Ti4Ru3Ag (Fmmm); r2SCAN; cell volume per atom 15 Å³ per atom
cubic Mg2Si (No. 225); SevenNet-l3i5 (machine-learned potential); cell volume per atom 21 Å³ per atom [experiment: volume 21.22 Å³/atom (diffraction)]
tetragonal ZnCuS2 (No. 115); LDA; cell volume per atom 18 Å³ per atom
tetragonal CaLa2Zn3 (No. 123); LDA; cell volume per atom 24 Å³ per atom